C4H6N8O4 (Fdd2): theory against experiment

Volume
- calculated, r2SCAN+rVV10: 8.96 Å³/atom
- lab: 9.44 Å³/atom (295 K, diffraction)